First-principles data

At the DFT (PBE) level, LaFeNi4 in P-6m2, hexagonal shows a net magnetization of 0.6 μ_B/atom. According to r2SCAN meta-GGA, CdFe4O7 in C2/c has a net magnetization of 0.0 μ_B/atom. According to DFT (PBEsol), Mn6Zn2CSe in P4/mmm, tetragonal has a net magnetization of 1.2 μ_B/atom. According to DFT (PBE), ThCr2Si2-type PrCo2Si2 in I4/mmm, tetragonal (+1.6% isotropic strain within the (001) plane) (remark: doubtful: the cells may be in different spin or electronic states, so their differences needn't come from the stated change) has a net magnetization of 0.3 μ_B/atom. According to HSE06 hybrid DFT, TiPtSe2Te2 in P-3m1, trigonal has a net magnetization of 0.0 μ_B/atom. According to PBE+U, AgMnSi3O8 in Pc, monoclinic has a net magnetization of 0.3 μ_B/atom. At the DFT (PBEsol) level, VAl2Ge in P4/mmm, tetragonal shows a net magnetization of 0.3 μ_B/atom. At the DFT (PBE) level, cobalt aluminide in R-3m, rhombohedral (+0.75% [11-20] uniaxial strain) shows a net magnetization of 0.3 μ_B/atom. According to r2SCAN meta-GGA, VNiSi in F-43m has a net magnetization of 0.3 μ_B/atom. According to DFT-LDA, FeCoNi in I4mm, tetragonal (+1% isotropic strain within the (100) plane) has a net magnetization of 1.6 μ_B/atom. Experiment gives unstrained Fe0.3333Co0.3333Ni0.3333 (alloy, Fm-3m) a saturation moment per atom of 1.7 μB (5 K, SQUID magnetometry). At the revPBE level, FeCo2CSn in P4/mmm, tetragonal shows a net magnetization of 0.5 μ_B/atom. According to r2SCAN meta-GGA, Ba3SrV2O9 in P6_3/mmc, hexagonal has a net magnetization of 0.0 μ_B/atom. At the DFT-LDA level, Ni3Fe4 in C2/m shows a net magnetization of 1.6 μ_B/atom. At the DFT (PBE) level, CsCrP2Te7 in C2, monoclinic (+2% [100] uniaxial strain) shows a net magnetization of 0.3 μ_B/atom. At the DFT (PBEsol) level, Sr2HfRuO6 in P4/mcc, tetragonal shows a net magnetization of 0.0 μ_B/atom. According to PBE+U, Cd2MnWO6 in Fm-3m, cubic has a net magnetization of 0.0 μ_B/atom. At the PBE+U level, Li3Fe3SbO8 in C2/m, monoclinic shows a net magnetization of 0.3 μ_B/atom. According to WC, Fe2PtNi in Pmmm, orthorhombic has a net magnetization of 1.6 μ_B/atom. According to r2SCAN meta-GGA, VBr2 in P-3m1 (on the lattice of VI2) has a net magnetization of 1.0 μ_B/atom. At the DFT (PBEsol) level, NbCrSe2 in P-6m2, hexagonal (-1% isotropic strain within the (10-10) plane) (remark: not the ground state) shows a net magnetization of 1.0 μ_B/atom. At the DFT-LDA level, K3NaCrCl6 in R-3m, rhombohedral shows a net magnetization of 0.4 μ_B/atom. According to TPSS, FeCoP in Amm2, orthorhombic has a net magnetization of 0.7 μ_B/atom. At the DFT (PBEsol) level, Mn2Ag4GaSn in R-3m, rhombohedral shows a net magnetization of 1.0 μ_B/atom. According to DFT (PBEsol), LiMg6MnO8 in P4/mmm, tetragonal (-2% isotropic strain within the (100) plane) has a net magnetization of 0.2 μ_B/atom.